Computed values

O4 Ti1 V1 (space group No. 14) | DFT (PBE) | a: 5.458 Å | lattice parameter b: 4.614 Å | c-axis lattice parameter: 5.455 Å | mass per unit volume: 4.359 g cm⁻³ | average nearest-neighbor distance ⟨dNN⟩: 1.925 Å | conventional-cell β: 115.4 °
Co1 Mn1 Ni2 (space group No. 47), uniaxial [100] strain of -2% | DFT (PBEsol) | a: 2.413 Å | lattice parameter b: 3.542 Å | c-axis lattice parameter: 4.932 Å | mass per unit volume: 9.111 g cm⁻³ | average nearest-neighbor distance ⟨dNN⟩: 2.413 Å | shortest Co–neighbor distance in the first coordination shell: 2.413 Å
Au1 Cu1 Ge2 Zn2 (space group No. 160) | DFT (PBEsol) | a: 4.136 Å | c-axis lattice parameter: 20.64 Å | mass per unit volume: 8.742 g cm⁻³ | average nearest-neighbor distance ⟨dNN⟩: 2.481 Å | shortest Ge–neighbor distance in the first coordination shell: 2.422 Å | longest Ge bond length in the first coordination shell: 3.130 Å
Al1 Se2 Tl1 (space group No. 140) | DFT (PBEsol) | a: 7.990 Å | c-axis lattice parameter: 6.330 Å | mass per unit volume: 6.399 g cm⁻³ | average nearest-neighbor distance ⟨dNN⟩: 2.609 Å | shortest Se–neighbor distance in the first coordination shell: 2.423 Å | longest Se bond length in the first coordination shell: 2.423 Å; vs lab value: a = 8.131, c = 6.325 Å
Al11 Ti3 W2 (space group No. 99), uniaxial [110] strain of -2.4% | DFT (PBEsol) | a: 3.797 Å | c-axis lattice parameter: 16.59 Å | mass per unit volume: 5.612 g cm⁻³ | average nearest-neighbor distance ⟨dNN⟩: 2.652 Å | shortest Al–neighbor distance in the first coordination shell: 2.651 Å | longest Al bond length in the first coordination shell: 2.874 Å
Gd2 Ni5 Si4 (space group No. 12) | PBE+U | a: 11.55 Å | lattice parameter b: 3.825 Å | c-axis lattice parameter: 8.569 Å | conventional-cell β: 118.5 °
Ruddlesden–Popper Li2SrNb2O7 (space group No. 63), (001) plane strained biaxially by -0.75% | DFT (PBE) | a: 18.10 Å | lattice parameter b: 5.591 Å | c-axis lattice parameter: 5.650 Å | mass per unit volume: 4.638 g cm⁻³ | average nearest-neighbor distance ⟨dNN⟩: 2.012 Å | shortest O–neighbor distance in the first coordination shell: 1.867 Å; vs lab value: Li2SrNb2O7 (Cmcm): a = 18.007, b = 5.598, c = 5.592 Å (diffraction, on the paper's own axes)
ordered W0.5Mo0.5S2 (space group No. 164) | PBE+D3(BJ) | a: 3.151 Å | c-axis lattice parameter: 24.19 Å | mass per unit volume: 6.516 g cm⁻³ | average nearest-neighbor distance ⟨dNN⟩: 2.403 Å
MgZnSe2 (space group P63mc), +3.6% biaxial strain in the (0001) plane | DFT (PBE) | a: 4.297 Å | c-axis lattice parameter: 13.21 Å | mass per unit volume: 3.894 g cm⁻³ | average nearest-neighbor distance ⟨dNN⟩: 2.540 Å | shortest Zn–neighbor distance in the first coordination shell: 2.487 Å | longest Zn bond length in the first coordination shell: 2.586 Å
AlGaAs2 (space group Cm), Cm order with 44% unlike pairs | DFT (PBEsol) | a: 14.91 Å | lattice parameter b: 4.015 Å | c-axis lattice parameter: 9.578 Å | mass per unit volume: 4.452 g cm⁻³ | average nearest-neighbor distance ⟨dNN⟩: 2.458 Å | conventional-cell β: 105.8 °
Al2 Cu1 Pt1 (space group No. 10), (001) plane strained biaxially by +3% | DFT (PBEsol) | a: 4.551 Å | lattice parameter b: 2.916 Å | c-axis lattice parameter: 4.731 Å | mass per unit volume: 8.947 g cm⁻³ | average nearest-neighbor distance ⟨dNN⟩: 2.580 Å | shortest Pt–neighbor distance in the first coordination shell: 2.580 Å
Ba3 Mo2 O7 (space group No. 139), (110) plane strained biaxially by -2% | DFT (PBEsol) | a: 4.014 Å | c-axis lattice parameter: 20.82 Å | mass per unit volume: 7.092 g cm⁻³ | average nearest-neighbor distance ⟨dNN⟩: 2.158 Å | shortest Mo–neighbor distance in the first coordination shell: 1.961 Å | longest Mo bond length in the first coordination shell: 2.012 Å